Simulation summary

Within r2SCANh, MnGeAs2 (space group I-42d) is found to have a mean atomic volume of 23.6 Å^3/atom.
Ba2SmInSe5 (space group #36) (on the r2SCAN+rVV10 structure) was studied in PBE0 (remark: 4f levels left out), where its computed minimum direct energy gap equals 2.62 eV.
Within HISS, ilmenite-type cobalt(II) titanate (on the r2SCAN+U structure) is found to have a computed E_g of 4.71 eV. Experimentally, CoTiO3 (R-3) has a band gap of 2.25 eV.
Cr3Ir (space group Pm-3n) was studied in vdW-DF2, where its formation energy equals -0.06 eV per atom.
Tl2TeI6 (space group #14) was studied in rev-vdW-DF2, where its formation energy equals -0.38 eV per atom.
B1 potassium fluoride was studied in revTPSS (remark: without LO-TO splitting), where its highest optical phonon frequency at Γ equals 166 1/cm. As measured, it has a highest zone-centre phonon of 185.8 cm⁻¹.
Ba2B10O17 (space group #2) was studied in DFT-LDA, where its length of lattice vector a equals 6.647 angstrom, its b-axis lattice constant equals 9.696 angstrom, its lattice constant c equals 9.977 angstrom, its α equals 76.46 °, its angle β between lattice vectors a and c equals 82.68 ° and its γ equals 73.18 °.
ZrAu2 (space group I4/mmm) was studied in B3LYP, where its mean atomic volume equals 19.6 Å^3/atom.
Within DFT (PBE), monoclinic thallium gallium diselenide (remark: it relaxed far from the starting structure) is found to have a length of lattice vector a of 11.037 angstrom, a b-axis lattice constant of 10.999 angstrom, a lattice constant c of 16.053 angstrom and an angle β between lattice vectors a and c of 99.52 °. In experiments on TlGaSe2 (C2/c), a = 10.772, b = 10.771, c = 15.636 Å (monoclinic layered, literature crystal structure, on the paper's own axes).
Within B3LYP, Sr2Bi2O5 (space group #62) is found to have a mean atomic volume of 20.3 Å^3/atom.
Within r2SCAN+rVV10 with independent particles and r2SCAN+rVV10's gap, orthorhombic GeS (space group Pnma) (on the r2SCAN+rVV10 structure) is found to have an optical permittivity ε_opt of 11.3. When it is measured, the electronic permittivity is 14.8 (along c).
Cs3Bi2I6Cl3 (space group #164) was studied in hybrid DFT (HSE06), where its computed minimum direct energy gap equals 2.85 eV. As measured, Cs3Bi2I6Cl3 (P-3m1) has an optical gap of 2.07 eV.
Within r2SCAN0, cubic silver molybdate is found to have a formation energy of -1.29 eV per atom. Measurements on it find a formation enthalpy of -840.9 kJ/mol.
orthorhombic zinc monoantimonide was studied in r2SCAN+D4, where its length of lattice vector a equals 6.188 angstrom, its b-axis lattice constant equals 7.694 angstrom and its lattice constant c equals 8.096 angstrom. In the lab, ZnSb (Pbca) shows a = 6.205, b = 7.746, c = 8.103 Å (orthorhombic ZnSb, 300 K, powder XRD, on the paper's own axes).
MgO (magnesium oxide) (space group #225) was studied in vdW-DF3-opt2, where its zone-centre transverse optical phonon frequency equals 386 1/cm. Experimentally, it has a zone-centre TO phonon of 401 cm⁻¹ (cubic).
Within CAM-B3LYP, BaSrTi2O6 (BST50) (space group #225) (on the r2SCAN structure) is found to have a computed minimum direct energy gap of 6.34 eV. Measurements on BaSrTi2O6 (alloy, Pm-3m) find a smallest direct gap of 3.96 eV (film, optical transmittance).